First-principles data

* Ga4AlPAs4 in Cm, neutral Ga vacancy (site 4 of 4), 30-atom cell, from the pure elements: DFT (PBE) (remark: doubtful: it includes the strain energy of another functional's geometry) defect formation energy 3.48 eV
* ordered In0.25Al0.75P in P3m1, (11-20) surface plane, 9.9 Å slab: DFT (PBE) mean NN distance 2.379 angstrom, slab thickness d between the centres of the outermost atoms 8.761 angstrom, minimum interatomic distance 2.308 angstrom
* GeNiPdSi in P2_1/m, (001) surface plane, 18.0 Å slab: r2SCAN+rVV10 workfunction 4.69 eV
* Mg5CdO6 in C2/m, (100) surface, 4.6 Å film: PBE+D3 workfunction 3.97 eV
* TiSnSi2O8 in P3m1: r2SCAN meta-GGA directional harmonic mean hole mass ⟨1/mh*⟩⁻¹ 1.723 m_0
* GeN8Si2Sn3 in Pm: PET-OMat-S (machine-learned potential) E_f -0.19 eV atom⁻¹
* ordered Sb2Se1.5Te1.5 in Pm: PBE+D3(BJ) lattice parameter a 11.66 angstrom, lattice parameter b 4.104 angstrom, c-axis length 12.21 angstrom
* AlGaIn2Sb4 in P3m1, (11-20) surface plane, 8.9 Å slab: MACE-MPA-0 (machine-learned potential) γ_surf 0.36 J/m2
* α-elemental boron in R-3m, (0001) surface plane, 8.3 Å slab: DFT-LDA (remark: doubtful: it includes the strain energy of another functional's geometry) γ_surf 4.16 J/m2
* C6Hf5Nb in C2/m, (010) surface plane, 9.8 Å slab: r2SCAN meta-GGA DOS within ~0.2 eV of EF 0.287 states/eV per atom
* Ge2N2O in Cmc2_1, neutral nitrogen-site vacancy (V_N), 30-atom supercell: DFT (PBE) calculated max. energy gap near EF 1.276 eV, calculated gap between the highest occupied and lowest unoccupied levels 0.200 eV
* distrontium nitride in R-3m, (11-20) surface plane, 3.8 Å slab: r2SCAN meta-GGA (remark: doubtful) DOS within ~0.2 eV of EF 0.339 states/eV per atom
* ordered PtGe0.5Si0.5, (100)-oriented film, thickness t ≈ 7 Å (ordered-cell indices), Sn substitution at the outermost Ge sites: DFT (PBEsol) workfunction 4.75 eV
* ordered Mg0.5Zn0.5O in R-3m, (11-20) surface plane, 4.5 Å slab: DFT (PBEsol) (remark: doubtful: the gap is so narrow that the bands may be crossed or inverted) calculated minimum direct band gap 0.127 eV [experiment: Mg0.5Zn0.5O (alloy, P63mc): band gap = 4.5 eV (film)]
* InP in I-4m2, neutral In vacancy, under +2% of biaxial strain in the (001) plane, 32-atom cell, In-rich: PET-OMAD-S (machine-learned potential) defect formation energy 4.35 eV
* zircon-type hafnium(IV) silicate, (110) surface plane, 4.7 Å slab: r2SCAN+D3(BJ)-ATM γ_surf 1.64 J/m2